Li3Ga2N3 [R-3m]; HSE; computed minimum direct band gap 2.76 eV; computed Eg^SOC 2.75 eV; volumetric mass density 4.40 g/cm^3; decomposition energy (negative if stable) 94 meV per atom
monoclinic Sc3SiSe2 [No. 15]; r2SCAN+rVV10; magnetization M 0.00 μ_B/atom
rhombohedral CaRh(OH)Te2 [No. 160]; r2SCAN+rVV10; magnetization M 0.00 μ_B/atom
monoclinic NaLi2TaSi4O12 [No. 5]; HSE; computed minimum direct band gap 6.25 eV
monoclinic DyRuBeSi [No. 11]; r²SCAN; volume 16.1 Å^3/atom
Pb2Y2O7 [Fd-3m]; r²SCAN; magnetization M 0.00 μ_B/atom
BiO2 [Pnna]; HSE; volume 14.8 Å^3/atom; vs expt.: BiO2 (P21/m): volume 23.80 Å³/atom (298 K, diffraction)
NbNi2Te2 [Pnma]; r2SCAN+rVV10; volumetric mass density 7.78 g/cm^3; decomposition energy (negative if stable) 7 meV per atom; atomization energy per atom 4.72 eV/atom; DOS at the Fermi level 0.54 per eV per atom
(10-12)-oriented hexagonal BaAlGe surface [No. 187]; r²SCAN; surface energy per unit area 0.80 J m⁻²
MoIn15Al16Sb32 [P-42m]; r²SCAN; rigidity modulus 23 GPa; elastic modulus 61 GPa
(01-12)-oriented rhombohedral Ba4Ce3HfO12 surface [No. 167]; r²SCAN; surface energy per unit area 0.94 J m⁻²
monoclinic Ti11Mo10Al59 [No. 12], V_Mo^0; r²SCAN; net magnetic moment of the vacancy supercell relative to the pristine supercell 0.00 Bohr magnetons